First-principles data

| Crystal | Symmetry | Method | Remark | Result | observed |
|---|---|---|---|---|---|
| Y2GeS | R-3m | WC | - | computed bandgap 0.00 eV | - |
| AlIn3Sb3As | Cm | PET-OMat-S (machine-learned potential) | - | VRH shear modulus G 22.07 GPa; isotropic Young's modulus in the Voigt–Reuss–Hill (VRH) scheme 56.40 GPa; polycrystalline Poisson's ratio ν (Hill average) 0.278; Vickers hardness HV from an empirical formula 3.333 GPa; longitudinal wave speed cL in a polycrystal 3.745 km/s; S-wave velocity of the polycrystalline material 2.078 km/s | - |
| wurtzite boron phosphide | - | r2SCAN | - | average volume per atom 11.6 Å^3/atom | BP (F-43m): volume = 11.68 Å³/atom (diffraction) |
| Mo2CuRh | P4/mmm | LDA | - | average volume per atom 13.6 Å^3/atom | - |
| AgPtMg2 | Cmmm | LDA | doubtful | mean density of states in a window of roughly ±0.2 eV centred on EF 0.313 states/eV per atom; avg. Fermi velocity vF 8.994 10⁵ m/s | - |
| Ta2HfW5 | P-4m2 | HSE06 | - | average volume per atom 16.8 Å^3/atom | - |
| MgIn2Se4 | Fd-3m | TASK | - | computed Eg (direct) 2.224 eV | - |
| TiBi2CaO6 | R3 | MACE-MPA-0 (machine-learned potential) | - | VRH shear modulus G 32.10 GPa; isotropic Young's modulus in the Voigt–Reuss–Hill (VRH) scheme 84.68 GPa; elastic stiffness constant C11 165.1 GPa; elastic stiffness constant C12 106.0 GPa; elastic stiffness constant C13 31.04 GPa; elastic stiffness constant C33 96.23 GPa | - |
| SnHf2S5Te | P1 | HISS+SOC | - | computed bandgap 1.12 eV | - |
| RbLaF4 | P4/mmm | PET-MAD-S 1.6 (machine-learned potential) | - | K0 58 GPa | - |
| InSc4YN6 | P-3m1 | LDA | doubtful: the gap is so narrow that the bands may be inverted | conduction-band effective mass 0.30 m0 | - |
| Cd3BeTe4 | R3m | r2SCAN | - | average volume per atom 32.1 Å^3/atom | - |